First-principles data

Compound	Symmetry	System	Method	Remark	Result	experimental value
Cd₃SSeTe	P1, #1	Cm-type order, 71% pairs of dissimilar atoms	PBE+D3(BJ)	-	volume per atom 30 Å3/atom	-
zinc-blende BP	-	biaxially strained by -3% in the (111) plane	DFT-PBEsol	-	static relative permittivity 10	unstrained BP (cubic, F-43m): static permittivity 11 (298 K)
HfZrO₄	P-4m2, #115	at 2 gigapascals	rev-vdW-DF2	doubtful	directionally averaged hole effective mass (harmonic mean) 1.576 m_e	-
ReO3-type WO₃	-	under uniaxial strain of -1.5% in the [110] direction	DFT-PBE	without LO-TO splitting	ω_max(Γ) 583 cm^-1	-
MnBi2P2I2	R-3m	-	DFT-PBE	doubtful	electronic density of states near the Fermi level (within about 0.2 eV) 0.113 states/eV per atom; DOS spin polarization near EF -9.69 %	-
PbHfO3	P4mm	-	hybrid DFT (HSE06)	-	calculated electronic band gap 3.3 eV	PbHfO3 (perovskite, Pbam): band gap 3.4 eV (optical measurement)
LiInO₂	P6₃/mmc, #194	-	hybrid DFT (HSE06)	-	calculated lowest direct bandgap 3.478 eV	-
α-CsCl	-	-	MS2	-	calculated lowest direct bandgap 5.861 eV	band gap 8.3 eV
CoCuAl	P3m1, #156	-	MACE-MPA-0 (machine-learned potential)	-	wavenumber of the lowest-lying optical phonon at the Brillouin zone centre (negative if imaginary) 108.2 cm^-1	-
NiSi2	Fm-3m	at 4 GPa	DFT-PBEsol	-	wavenumber of the lowest-lying optical phonon at the Brillouin zone centre (negative if imaginary) 325.3 cm^-1	-
PtSb₂	Pa-3, #205	lattice fixed to that of AuSb₂	DFT-PBE	-	nearest-neighbor distance averaged over all atoms 2.813 Å; avg. NN distance at the Pt site (6 neighbors) 2.813 Å	-
CdCoF₄	Cmmm, #65	(110)-layered antiferromagnetic order	rSCAN	-	maximum local spin moment 2.760 μ_B	-